First-principles data

According to PBE+D3(BJ), a sheet of MoTe2 [P21/m] (1 layer) has an E_vac − EF of 4.4 eV. When MoTe2 (1T' (monoclinic), P21/m) is measured, the work function is 4.5 eV (film, UPS).
At the PW91 level, the (001) surface of rock-salt InN [Fm-3m] (7.1 Å film) shows an E_vac − EF of 4.4 eV.
At the GGA-PBEsol level, a (100) film of Pt2GeSi (about 7 Å thick (on the ordered crystal's own axes), with Ta for the outermost Ge) shows an E_vac − EF of 4.5 eV.
At the GGA-PBEsol level, the (100) surface of monoclinic CoGe [C2/m] (5.7 Å film) shows an E_vac − EF of 4.5 eV.
At the GGA-PBE level, a (110) thin film of CoTi (thickness of about 8 Å, with substitution of the outermost Ti by Pt) shows an E_vac − EF of 4.9 eV.
At the r2SCAN meta-GGA level, the (110) surface of HfTiN2 [P4/mmm] (6.5 Å film) shows an E_vac − EF of 2.2 eV.
According to GGA-PBE, the (010) surface of ZrTi2N3 [Immm] (8.7 Å film) has an E_vac − EF of 2.6 eV.
According to GGA-PBEsol, the (010) face of orthorhombic PtPd₅Si₃ [Amm2, orthorhombic] (16.7 Å slab) has an E_vac − EF of 4.8 eV.
At the GGA-PBE level, the (100) face of orthorhombic ordered Sn₀.₅Ge₀.₅ [Pmm2, orthorhombic] (H-passivated thin film, t = 15.3 Å) shows an E_vac − EF of 4.4 eV.
According to GGA-PBE, the (111) surface of L12 La3In [Pm-3m] (14.7 Å film) has an E_vac − EF of 3.0 eV.
According to GGA-PBEsol, the (100) face of monoclinic PdCu₅ [C2/m, monoclinic] (19.0 Å slab) has an E_vac − EF of 4.9 eV.
At the rev-vdW-DF2 level, the (100) surface of BaMgSi [P4/nmm] (6.9 Å film) shows an E_vac − EF of 3.3 eV.
According to GGA-PBE, the (100) face of monoclinic CrPAs [C2/m, monoclinic] (3.6 Å slab) (remark: doubtful) has an E_vac − EF of 4.4 eV.
At the GGA-PBE level, the (110) face of tetragonal NbRu₂Al [P4/mmm, tetragonal] (4.4 Å slab) shows an E_vac − EF of 4.6 eV.
At the GGA-PBEsol level, the (0001) surface of Zr3CN [R-3] (15.8 Å film) shows an E_vac − EF of 4.6 eV.
At the r2SCAN meta-GGA level, the (010) face of orthorhombic Ta₂NbC₃ [Immm, orthorhombic] (9.0 Å slab) shows an E_vac − EF of 3.5 eV.
At the GGA-PBEsol level, the (112̄0) face of trigonal Sn₂Pb₃Si₃ [P3m1, trigonal] (4.4 Å slab) shows an E_vac − EF of 4.0 eV.
According to DFT-LDA, the (010) face of orthorhombic Sc₂Pt₃Si₂ [Pbam, orthorhombic] (13.1 Å slab) has an E_vac − EF of 3.9 eV.
According to r2SCAN meta-GGA, the (112̄0) face of trigonal PtPdNi₂Si₂ [P3m1, trigonal] (7.7 Å slab) has an E_vac − EF of 4.8 eV.
At the revPBE level, the (111) face of cubic K₂MoCl₆ (potassium hexachloromolybdate(IV)) [Fm3̄m, cubic] (16.8 Å slab) shows an E_vac − EF of 5.0 eV.
According to PBE+D3(BJ), a two-dimensional crystal of rhombohedral YCl (yttrium monochloride) [R3̄m, rhombohedral] (3 monolayers) has an E_vac − EF of 4.8 eV.
According to r2SCAN meta-GGA, the (001) face of tetragonal Nb₂VCN₂ [I4/mmm, tetragonal] (20.0 Å slab) has an E_vac − EF of 2.9 eV.
According to DFT-LDA, the (100) face of tetragonal Sc₂Ni₂Sn [P4/mbm, tetragonal] (3.5 Å slab) has an E_vac − EF of 2.9 eV.
At the GGA-PBEsol level, the (112̄0) face of rhombohedral ordered In₀.₅Ga₀.₅N [R3̄m, rhombohedral] (9.4 Å slab) shows an E_vac − EF of 4.7 eV.
At the DFT-LDA level, the (10-10) surface of Ti3CN2 [P-3m1] (10.5 Å film) shows an E_vac − EF of 4.1 eV.
At the GGA-PBEsol level, the (001) face of monoclinic CrF₂ (chromium difluoride) [P2₁/c, monoclinic] (4.7 Å slab) shows an E_vac − EF of 4.9 eV.
According to rev-vdW-DF2, the (0001) face of hexagonal close-packed lanthanum (11.9 Å slab) has an E_vac − EF of 3.4 eV. Measurements on La (A3 (hexagonal), P63/mmc) find a work function of 3.3 eV (thermionic emission).
At the DFT-LDA level, a (110) thin film of NaBi (thickness ≈ 7 Å, indexed as {100} in the underlying cubic cell, Pb substituted for the outermost Na) shows an E_vac − EF of 4.3 eV.
At the rev-vdW-DF2 level, a two-dimensional crystal of rhombohedral PtTe [R3̄m, rhombohedral] (layer number N = 1) shows an E_vac − EF of 4.8 eV.
At the optB88-vdW level, a sheet of 2H-TaS2 [P63/mmc] (2 layers) shows an E_vac − EF of 6.2 eV. In experiments on TaS2 (P63/mmc), the work function is 5.6 eV.
According to PW91, a two-dimensional crystal of trigonal ZrSeTe [P3m1, trigonal] (5 monolayers) (remark: doubtful) has an E_vac − EF of 4.9 eV.
According to GGA-PBE, a (001) thin film of AuCu₅ (thickness ≈ 13 Å, indexed as {111} in the underlying cubic cell, Ni substituted for the outermost Cu) has an E_vac − EF of 5.0 eV.